When rhombohedral Sb$_4$S$_3$SeTe$_2$ (R3m) (+5.4% shear strain between [11-20] and [1-100]) is calculated with N12-SX, the calculated band gap is 0.3 eV. In the lab, unstrained GeO2 (rutile, P42/mnm) shows a band gap of 4.68 eV (10 K, optical absorption). When cristobalite-type GeO$_2$ (P4$_1$2$_1$2) (+2.25% uniaxial strain along [100], other dimensions held) is calculated with GGA-PBEsol, the calculated band gap is 3.4 eV. As measured, YCuO2 (phase not stated) has an optical gap of 3.5 eV. We ran GW (G₀W₀@PBEsol) on delafossite YCuO$_2$ (R$\bar{3}$m) and found that its calculated band gap is 4.0 eV. When tetragonal LuSb2O4Cl (P4/mmm, tetragonal) (biaxial ε_∥ = +0.8%, (100) plane) is calculated with LC-ωPBE, the calculated band gap is 6.4 eV. When orthorhombic RbSc$_2$Cl$_7$ (Cmmm) (-3% biaxial strain in the (001) plane) is calculated with HSE, the calculated band gap is 3.8 eV. When trigonal WZrS$_2$Se$_2$ (P3m1) (+1.6% biaxial strain in the (0001) plane) is calculated with HSE, the calculated band gap is 0.0 eV. When cubic TiHfZn$_4$ (F$\bar{4}$3m) (on the lattice of TiNbZn4) is calculated with GGA-PBEsol, the calculated band gap is 0.0 eV. We ran mBEEF on rhombohedral GaAlN$_2$ (R$\bar{3}$m) (at 1.5 GPa) and found that its calculated band gap is 3.1 eV. When tetragonal NbAl$_2$Mn$_3$ (P4/mmm) is calculated with HSE, the calculated band gap is 0.0 eV. When orthorhombic TiVO$_4$ (Pnc2) is calculated with HSE (remark: doubtful), the calculated band gap is 1.7 eV. When tetragonal HfPdNi$_2$Ge$_2$ (P4mm) (+1% biaxial strain in the (001) plane) is calculated with vdW-DF2, the calculated band gap is 0.0 eV. When tetragonal Sr$_2$Ca$_2$Ru$_4$SiGe$_3$ (I4mm) (+1.6% biaxial strain in the (001) plane) is calculated with GGA-PBEsol, the calculated band gap is 0.0 eV. Measurements on Pb2BO3Br (P321) find a band gap of 3.33 eV (UV absorption edge). We ran HSE on trigonal Pb$_2$BO$_3$Br (P321) and found that its calculated band gap is 4.3 eV. We ran HSE on tetragonal BaSnN$_2$ (I$\bar{4}$2d) and found that its calculated band gap is 2.6 eV. We ran HISS on trigonal In$_2$AlAs$_3$ (P3m1) and found that its calculated band gap is 1.3 eV. We ran rev-vdW-DF2 on tetragonal PtAl$_4$Ge (P4/mmm) and found that its calculated band gap is 0.0 eV. We ran HISS on trigonal PbRuTeO$_6$ (P312) (+2% biaxial strain in the (0001) plane, other dimensions held) and found that its calculated band gap is 3.0 eV. We ran HSE on FrK4Br5 (Immm) and found that its calculated band gap is 5.1 eV. We ran HSE on cubic Cs$_2$SrRuO$_6$ (Fm$\bar{3}$m) and found that its calculated band gap is 1.5 eV. When PbZnSnTe3 (Imm2) (on the lattice of PbCdSnTe3) is calculated with LDA, the calculated band gap is 0.0 eV. We ran HSE on tetragonal VZn$_2$Ga (P4/mmm) and found that its calculated band gap is 0.0 eV. When TiVN (P3m1) is calculated with LDA, the calculated band gap is 0.0 eV. When monoclinic AgHg$_2$GaSe$_2$S$_2$ (Cm) is calculated with evGW0@r2SCAN, the calculated band gap is 0.6 eV. We ran r2SCAN+rVV10 on tetragonal Sc$_4$HfCu (P4/mmm) and found that its calculated band gap is 0.0 eV. When rhombohedral Li$_4$SrAs$_2$ (R$\bar{3}$m) is calculated with HSE, the calculated band gap is 1.5 eV. When tetragonal CaCu$_2$Sn (P4/mmm) is calculated with LDA, the calculated band gap is 0.0 eV. We ran HSE on hexagonal Cu$_5$Si (P$\bar{6}$2m) (-2% uniaxial strain along [11-20]) and found that its calculated band gap is 0.0 eV. We ran HSE on SrMg2N2 (P-3m1) (-1% biaxial strain in the (0001) plane) and found that its calculated band gap is 2.9 eV. When orthorhombic Pd$_4$AuCuSn$_2$ (Amm2) is calculated with r²SCAN, the calculated band gap is 0.0 eV. We ran HSE12s on hexagonal TiRhPt (P6$_3$/mmc) and found that its calculated band gap is 0.0 eV. When tetragonal W$_4$Rh (I4/mmm) is calculated with GGA-PBEsol, the calculated band gap is 0.0 eV. When Sn2Sb2Te5 (P-3m1) is calculated with HSE, the calculated band gap is 0.4 eV.